DFT (r2SCAN) run on MgCd3SeTe3 (Pmm2, No. 25), neutral Cd-site vacancy (site 2 of 3), 32-atom cell, from the pure elements finished: defect formation energy = 3.27 eV
DFT (r2SCAN) run on Zr (Fm-3m) finished: volume = 23.3 Å³ per atom [lab value: Zr (Im-3m): volume = 23.72 Å³/atom (diffraction)]
BEEF-vdW run on HfCl2Br2 (P2/c, No. 13) finished: volume = 33.6 Å³ per atom
HSEsol+SOC run on In2Ga3P5 (I-4m2), (100) surface, 5.9 Å film finished: electron affinity = 4.71 eV
PET-OMAD-S (machine-learned potential) run on NbRu3Ge2 (P4/mmm), (101) surface, 11.4 Å film finished: surface energy = 2.08 J/m²
DD-r2SCANH run on AgInSnTe4 (I-4), S substituting for Te, 1 in 20 finished: calculated widest gap near the Fermi level = 1.433 eV, calculated gap between filled and empty levels = 1.433 eV
r2SCAN+rVV10 run on ScGeSbSe4 (R3m, No. 160) finished: density of states within about 0.4 eV of the Fermi level = 0.111 states/eV per atom
r2SCAN+SOC run on LiTl (Pm-3m, No. 221) finished: density of states within about 0.2 eV of the Fermi level = 0.287 states/eV per atom, mean Fermi velocity = 12.17 10⁵ m/s
DFT-PBEsol run on HfSiO4 (I41/amd), W substituting for Si, 1 in 8 (remark: doubtful: two programs disagree under PBEsol) finished: largest spin moment on one atom = 0.766 μB
HISS run on Cs2ReFBr5 (I4mm, No. 107), (100) surface, 7.5 Å film (remark: not the ground state) finished: net moment = 0.33 μB per atom
SevenNet-l3i5+D3(BJ) (machine-learned potential) run on In5Ga2PSb6 (R3m, No. 160) finished: shear modulus (Hill average) = 14.39 GPa, Young's modulus (Hill average) = 38.40 GPa, elastic constant C11 = 59.19 GPa, elastic constant C12 = 29.12 GPa, elastic constant C13 = 25.94 GPa, elastic constant C33 = 66.94 GPa
SevenNet-l3i5 (machine-learned potential) run on La3SiC2O9F3 (Amm2) (remark: doubtful: the cell and its end members may not have kept one structure) finished: energy of mixing from LaCO3F and LaSiO3F in the P-62m structure = 6.389 meV/atom